Calculated properties

Sr2HfRuO6 (No. 87), substitutional Cl impurity at the O site (6-fold site), Cl doping level: 16.7%; r2SCAN (remark: doubtful); near-Fermi-level density of states (DOS, window half-width ≈ 0.4 eV): 0.115 states/eV per atom; spin polarisation in the vicinity of the Fermi level: -84.95 %
In4AlSb5 (Cm); r2SCAN; formation energy: -0.24 eV/atom
Ta2MoReS8 (Cm), sheet, 2 layers; PBE+D3(BJ); mean nearest-neighbor separation: 2.414 Å; thickness between the outermost atoms: 9.155 Å; average spacing between adjacent layers: 5.969 Å
wurtzite AlP(10-10) surface (No. 186), film thickness 16.8 Å; PBE; mean nearest-neighbor separation: 2.353 Å; separation of the film's two opposite outermost atomic planes: 14.99 Å; smallest interatomic separation: 2.262 Å
TiMoSi2 (No. 31); PBE; a-axis length: 3.964 Å; b lattice parameter: 6.064 Å; unit-cell edge length c: 4.854 Å; density ρ: 5.694 g cm⁻³; mean nearest-neighbor separation: 2.520 Å; smallest interatomic separation: 2.507 Å
Na3As-type Li3P(10-10) surface, film thickness 14.6 Å; PBEsol; surface energy σ: 1.51 J/m²
TiSiGe (F222), (110) surface, 6.3 Å film; PBEsol; surface energy σ: 1.86 J/m²
BaPbAlTaO6 (I-4m2), N substituting for O, 1 in 18; LDA; net spin magnetic moment per cell: 0.981 μB; largest on-site spin moment: 0.689 μB
Fe, (001) film, about 9 Å thick; LDA (VWN); near-Fermi-level density of states (DOS, window half-width ≈ 0.2 eV): 0.976 states/eV per atom; spin polarisation in the vicinity of the Fermi level: -27.94 %; largest on-site spin moment: 2.650 μB
TiPdSi2(0 1 0) surface (No. 31), film thickness 11.8 Å; PW91; surface energy σ: 0.83 J/m²
Cr4MnVO8 (No. 216); PET-OMat-S (machine-learned potential) (remark: not the ground state); volume: 11.3 Å³ per atom
cubic perovskite BaZrO3, substitutional Fe impurity at the Zr site, site fraction 1/8; SCAN (remark: doubtful: the moment doesn't fit the electron count, so bands are partly filled on this k-mesh); computed max. energy gap near EF: 1.042 eV; computed E_LUMO − E_HOMO: 0.000 eV; vs lab value: undoped BaZrO3 (perovskite, Pm-3m): band gap = 5.0 eV (powder, optical spectroscopy)
Fe3CoPt5Ni3 (P2/m); vdW-DF-cx (remark: doubtful: it includes the strain energy of another functional's geometry); formation energy: -0.15 eV/atom
GeSb2STe3 (No. 160); PET-MAD-S 1.6 (machine-learned potential) (remark: doubtful: it includes the strain energy of another functional's geometry); formation energy: -0.10 eV/atom
InN (No. 216); AM05 (remark: doubtful); G_VRH: 48.49 GPa; VRH Young's modulus: 128.6 GPa; c11: 157.3 GPa; c12: 106.5 GPa; c44: 74.60 GPa; VRH Poisson's ratio: 0.326
W2MoSiGe5 (No. 5); PET-MAD-S 1.6 (machine-learned potential); compression modulus: 173 GPa
SrNi2As2, (101) slab, roughly 8 angstroms thick, using the ordered phase's crystallographic axes; PBEsol; work function Φ: 4.43 eV
In2PAs (P-4m2); PBE; compression modulus: 53 GPa
ordered Hf0.5Zr0.5O2(0 0 1) surface (No. 14), film thickness 8.0 Å; vdW-DF2; valence band maximum below the vacuum level: 6.49 eV
AuCuSnBi (No. 156); LDA; near-Fermi-level density of states (DOS, window half-width ≈ 0.2 eV): 0.431 states/eV per atom; avg. Fermi velocity vF: 8.295 10⁵ m/s
Li4BaSe2I2 (P4/mmm), Cl substituting for Se, 12.5% Cl; PBE; a-axis length: 4.819 Å; unit-cell edge length c: 11.80 Å; average bond length at the dopant site (4 nearest neighbors): 2.604 Å; relative variation of the volume per atom: -0.709 %
Al6As3SbP2 (No. 8); HSE06@PBE; computed band gap Eg: 1.86 eV
Heusler TiAlRu2 (No. 225), substitutional Mn impurity at the Ru site, site fraction 1/16; PBEsol; net spin magnetic moment per cell: 3.301 μB; largest on-site spin moment: 2.744 μB
HfTi2N3 (No. 164), substitutional W impurity at the Hf site, site fraction 1/4; PBEsol; near-Fermi-level density of states (DOS, window half-width ≈ 0.4 eV): 0.395 states/eV per atom